Simulation summary

[r²SCAN] MnPd₄ (space group I4/m): shear modulus = 53 GPa, Young's modulus = 144 GPa
[r²SCAN] ordered In₀.₅Ga₀.₅Te₀.₅Se₀.₅ (space group P-6m2): density = 5.18 g/cm³, energy above competing phases = 25 meV/atom, cohesive energy = 3.07 eV/atom
[r2SCAN+U] Cu₂₃PdO₂₄ (space group P-1): calculated band gap = 1.01 eV
[r²SCAN] C15 HfCo₂ (space group Fd-3m): energy of formation = -0.28 eV/atom; vs measured: formation enthalpy = -118.2 kJ/mol, or -0.4084 eV/atom (298 K, direct synthesis calorimetry)
[r²SCAN] Hf₃AlC₂ MAX phase (space group P6₃/mmc), interstitial C: binding energy of one added C atom = -0.69 eV, volume that one added C atom takes up = 2.7 Å³, change of the cell's net moment with one C atom added = 0.00 μB
[r²SCAN] Cr3S4-type FeTi2S4 (space group C2/m): energy of formation = -1.33 eV/atom
[derived from a search for surface states (r2SCAN)] Ra₄In₆O₁₃ (space group Iba2): share of the crystal's semilocal gap that the face keeps = 93 %
[r²SCAN] GdMgNi4 (space group F-43m): density = 8.19 g/cm³, energy above competing phases = -38 meV/atom, cohesive energy = 4.37 eV/atom, states at Fermi level = 0.51 per eV per atom
[HSE06] AcGaO₃ (space group Pm-3m): complexity factor of the electrons in HSE06 = 1, electron mass in HSE06, in the lightest direction = 0.28 mₑ, electron mass in HSE06, in the heaviest direction = 0.28 mₑ, least vertical distance from the electrons' band to the next, near its edge, in HSE06 = 0.40 eV, assured complexity factor of the electrons in HSE06 = 1, assured density-of-states mass of the electrons in HSE06 = 0.28 mₑ
[r²SCAN] Ca3Co2Sn7 (space group Cmmm): volume = 24.0 Å³/atom
[r²SCAN] Ti3P-type La₃Ge: density = 6.28 g/cm³, energy above competing phases = 11 meV/atom, cohesive energy = 4.49 eV/atom, states at Fermi level = 0.76 per eV per atom
[r²SCAN] Mo₂Si (space group I4/mcm), (332)-oriented surface: work function = 4.38 eV
[HSE06] Hg₈Cd₇PdO₁₆ (space group C2/m), non-spin-polarized: calculated band gap = 2.00 eV
[r²SCAN] CeCuSi₂ (space group Cmcm), (131)-oriented surface: adsorption energy of H2O by r2SCAN = -0.70 eV, adsorption energy of NH3 by r2SCAN = -0.87 eV, adsorption energy of H2O less that of NH3 by r2SCAN = 0.173 eV
[r²SCAN] LaPd₂Cu (space group Pnma), (100)-oriented surface: surface energy = 1.26 J/m2
[r²SCAN] NbNi₆Te₂ (space group I4mm): volume = 14.8 Å³/atom